ScCs$_2$IBr$_6$ [Fm$\bar{3}$m, no. 225], no spin | r2SCAN+rVV10 | volume per atom 39.5 Å³/atom
Mn$_2$CuYO$_6$ [Pmn2$_1$, no. 31] | r²SCAN | volume per atom 10.1 Å³/atom
MnZrGe [Pnma, no. 62] | r²SCAN | volume per atom 17.1 Å³/atom
NiAs-type vanadium phosphide | PBE | volume per atom 13.3 Å³/atom [expt.: volume = 13.62 Å³/atom (diffraction)]
Pt$_2$Te$_3$ [R$\bar{3}$m, no. 166], no spin | optB86b-vdW | volume per atom 24.8 Å³/atom [expt.: Pt2Te3 (R-3m): volume = 23.54 Å³/atom (diffraction)]
HgLiAsO$_4$ [I$\bar{4}$, no. 82] | r²SCAN | volume per atom 14.7 Å³/atom
MnZn$_2$S$_3$ [I$\bar{4}$m2, no. 119] | r²SCAN | volume per atom 20.1 Å³/atom
cobalt(II) oxide (CoO) [Cmc2$_1$, no. 36] | r2SCAN+U | volume per atom 11.9 Å³/atom [expt.: CoO (Fm-3m): volume = 9.65 Å³/atom (diffraction)]
YbCaCs$_2$F$_6$ [Fm$\bar{3}$m, no. 225] | PBE | volume per atom 19.8 Å³/atom
AlCoSi [Pnma, no. 62] | r²SCAN | volume per atom 12.5 Å³/atom
NbKr$_2$Br$_5$ [P$\bar{1}$, no. 2], no spin | r2SCAN+rVV10 | volume per atom 33.8 Å³/atom
VFeCoO$_4$ [Pm, no. 6] | r2SCAN+U | volume per atom 10.6 Å³/atom
ScK$_2$RbF$_6$ [Fm$\bar{3}$m, no. 225] | r²SCAN | volume per atom 19.5 Å³/atom
Sr$_5$Sb$_3$H [P6$_3$/mcm, no. 193] | PBE | volume per atom 31.9 Å³/atom
Na2BeGe3 [Pmma] | r2SCAN+rVV10 | volume per atom 21.2 Å³/atom
ZrLiAsS [P3m1, no. 156] | HSE06 | volume per atom 21.1 Å³/atom
KHgBO3 [C2/c] | PBEsol | volume per atom 16.6 Å³/atom
Ni$_2$LiO$_4$ [P2/m, no. 10] | r2SCAN+U | volume per atom 9.4 Å³/atom
potassium hexachloroplumbate (K$_2$PbCl$_6$) [Fm$\bar{3}$m, no. 225] | r2SCAN+rVV10 | volume per atom 27.9 Å³/atom
MnOF [Pmmn, no. 59] | r2SCAN+rVV10 | volume per atom 10.8 Å³/atom
Bi2ThSbO4F5 [P21/m] | r²SCAN | volume per atom 15.3 Å³/atom
TlCoO2 [I-42d] | r2SCAN+rVV10 | volume per atom 15.2 Å³/atom
Sc2Ir5SiB2 [P4/mbm] | r²SCAN | volume per atom 13.1 Å³/atom [expt.: volume = 13.06 Å³/atom (diffraction)]
Os$_2$TaLu [Fm$\bar{3}$m, no. 225] | r²SCAN | volume per atom 16.9 Å³/atom